First-principles data

Task: estimate the BEEF-vdW result for Na2ZnSnSSe3 in Cm.
Answer: calculated VBM–CBM gap 0.47 eV

Task: estimate the DFT-HSE06 result for a nanosheet of Br$_3$LiSn in Cmc2$_1$, orthorhombic (layer count 2).
Answer: calculated VBM–CBM gap 3.59 eV

Q: What does HSE12s give for a (10$\bar{1}$0)-oriented CoNi$_3$Pt$_2$ surface in P$\bar{3}$m1, trigonal (6.8-Å-thick slab)?
A: The calculated VBM–CBM gap is 0.00 eV.

Task: estimate the HSE12s result for a (110)-oriented Ir$_3$Rh$_2$ surface in I4/mmm, tetragonal (7.6-Å-thick slab).
Answer: calculated VBM–CBM gap 0.00 eV

When bulk MoP (P-6m2) is measured, the band gap is 0 eV (a metal, no gap).
Task: estimate the DFT-r2SCAN result for a (110)-oriented molybdenum phosphide surface in I4$_1$md, tetragonal (6.8-Å-thick slab).
Answer: calculated VBM–CBM gap 0.00 eV

Q: What does mBEEF give for YHOSe in P21/m?
A: The calculated VBM–CBM gap is 2.83 eV.

Task: estimate the DFT-PBEsol result for Ge$_6$S$_5$Te in Cm, monoclinic.
Answer: calculated VBM–CBM gap 0.25 eV

Q: What does DFT-HSE06 give for B$_2$CCo$_2$Y in I4/mmm, tetragonal?
A: The calculated VBM–CBM gap is 0.00 eV.

Q: What does DFT-HSE06 give for a (110)-oriented ordered PbS$_{0.6}$Se$_{0.4}$ surface in I4/mmm, tetragonal (6.0-Å-thick slab)?
A: The calculated VBM–CBM gap is 2.06 eV.

Task: estimate the DFT-PBEsol result for O$_2$SSc$_6$Zr$_3$ in C2/m, monoclinic.
Answer: calculated VBM–CBM gap 0.00 eV

Task: estimate the BEEF-vdW result for a (100)-oriented LaNNiSi surface in P4/nmm, tetragonal (5.7-Å-thick slab).
Answer: calculated VBM–CBM gap 0.00 eV

Q: What does DFT (LDA) give for KNaO$_2$Tl$_2$ in Cm, monoclinic?
A: The calculated VBM–CBM gap is 0.95 eV.